As measured, Cu2CsI3 (Cmcm) has a volume of 34.94 Å³/atom (diffraction). At the SevenNet-0+D3(BJ) (machine-learned potential) level, Cu₂CsI₃ (space group Cmcm, #63) (remark: doubtful: it relaxed to a cell whose proportions differ from the given one's by over 8%) shows an atomic volume of 33.0 Å3/atom.